Computed values

AlYZn2 [#225]
functional: OFR2
average volume per atom: 17.8 Å^3/atom

SnSi5N8 [Pm]
functional: GFN1-xTB (tight binding)
calculated lowest direct bandgap: 1.771 eV

rock-salt titanium carbide [#225]
functional: WC
average volume per atom: 9.9 Å^3/atom
measured: volume = 10.13 Å³/atom (diffraction)

ZrW2S4Se2 [#164]
functional: HSE06
calculated band gap E_g: 0.00 eV

Hf2SnS4Se2 [#164]
functional: rev-vdW-DF2
CBM effective mass: 0.49 m0

MgZn2Se3 [#119]
functional: SevenNet-l3i5 (machine-learned potential)
VRH shear modulus G: 17.64 GPa
polycrystalline Young's modulus (Hill): 47.43 GPa
c11: 80.05 GPa
c12: 26.63 GPa
c13: 43.97 GPa
c33: 68.25 GPa

Sc8ZrN6 [R-3], at 4.5 GPa
functional: r²SCAN+SOC
DOS within ~0.4 eV of E_F: 0.349 states/eV per atom

KBaGeO3F [P-6m2]
functional: r2SCAN
average volume per atom: 21.3 Å^3/atom

Cr2Mn4Al3 [#164]
functional: SCAN
DOS within ~0.2 eV of E_F: 0.433 states/eV per atom

In2MoO6 [I-42m]
functional: MACE-MPA-0 (machine-learned potential)
VRH shear modulus G: 42.21 GPa
polycrystalline Young's modulus (Hill): 113.7 GPa
c11: 160.5 GPa
c12: 114.1 GPa
c13: 91.93 GPa
c33: 194.0 GPa

cubic perovskite strontium metasilicate, (001) plane strained biaxially by -1.5%
functional: r²SCAN0
average volume per atom: 9.5 Å^3/atom
measured: unstrained SrSiO3 (C2/c): volume = 14.87 Å³/atom (293 K, diffraction)

Au7Al3 [C2/m], on the lattice of Pd7Al3
functional: r2SCAN
mean nearest-neighbor separation: 2.546 Å
average Au-site bond length (first coordination sphere): 2.787 Å

Ca4NiPd3Zn2 [#5]
functional: r2SCAN
density ρ: 5.379 g/cm3
mean nearest-neighbor separation: 2.700 Å
unit-cell edge length a: 9.669 Å
unit-cell edge length b: 5.638 Å
cell length c: 8.411 Å
conventional unit cell angle β: 115.7 °

CaRuO4 [#141]
functional: LDA
net spin moment: 0.00 μB/atom

La2NiSnO6 [#123], at a pressure of 1.5 GPa
functional: r2SCAN
calculated band gap E_g: 0.37 eV

Sc3In3Sb2S4 [#2]
functional: PBEsol
formation energy from the elements: -0.96 eV/atom